Computed values

* Pb₂YSbO₆ (C2/m), Zr_Y, 1/4 substitution: HSE06 calculated largest gap near E_F 3.359 eV, calculated gap between the highest occupied and lowest unoccupied levels 0.000 eV
* HgBeS₂ (R3m): HSE06 calculated largest gap near E_F 1.796 eV, calculated gap between the highest occupied and lowest unoccupied levels 1.796 eV
* Ga9Al6P3As10Te2 (P1), close pair: r²SCAN calculated largest gap near E_F 1.407 eV, calculated gap between the highest occupied and lowest unoccupied levels 0.000 eV
* 3R-CuLaO₂, Te_Cu, dopant: Te, 25%: HSE06 calculated largest gap near E_F 2.842 eV, calculated gap between the highest occupied and lowest unoccupied levels 0.000 eV, total magnetization of the cell 1 Bohr magnetons, maximum spin magnetic moment on a single atom 0.421 Bohr magnetons
* Sc3GaO6 (Cmc21): PBEsol calculated largest gap near E_F 3.998 eV, calculated gap between the highest occupied and lowest unoccupied levels 3.998 eV
* TaLi₆KO₆ (R3̄m), Vac_Ta⁰, 56 atoms/cell: r2SCANh calculated largest gap near E_F 3.503 eV, calculated gap between the highest occupied and lowest unoccupied levels 1.263 eV, total magnetization of the cell 5 Bohr magnetons, maximum spin magnetic moment on a single atom 0.643 Bohr magnetons
* CdCN₂ (R3̄m): CAM-B3LYP calculated largest gap near E_F 6.525 eV, calculated gap between the highest occupied and lowest unoccupied levels 6.525 eV
* Ga₂In₅P₇ (R3m): r2SCAN+D3(BJ) calculated largest gap near E_F 1.010 eV, calculated gap between the highest occupied and lowest unoccupied levels 1.010 eV
* rock-salt ScN (Fm3̄m), Li_Sc, 1/16 substitution: r²SCAN calculated largest gap near E_F 0.676 eV, calculated gap between the highest occupied and lowest unoccupied levels 0.000 eV [measured: undoped ScN (Fm-3m): band gap = 0.9 eV]
* Hg3AsS4Br (P63mc), Au substituting for Hg, 1 in 12: HSE06 calculated largest gap near E_F 2.037 eV, calculated gap between the highest occupied and lowest unoccupied levels 0.000 eV [measured: Hg3AsS4Br (P63mc): optical gap = 2.43 eV (taken as an indirect gap, at room temperature, from a Tauc plot of absorption, on a single crystal)]
* ordered In₀.₆Al₀.₄P₀.₆Sb₀.₄ (Cm), Si_P (site 3 of 3), 1/9 substitution: r2SCAN+D3(BJ)+SOC calculated largest gap near E_F 0.830 eV, calculated gap between the highest occupied and lowest unoccupied levels 0.000 eV
* beta-RbSiH₃, Rbᵢ⁰, 30 atoms/cell: LAK calculated largest gap near E_F 2.383 eV, calculated gap between the highest occupied and lowest unoccupied levels 0.000 eV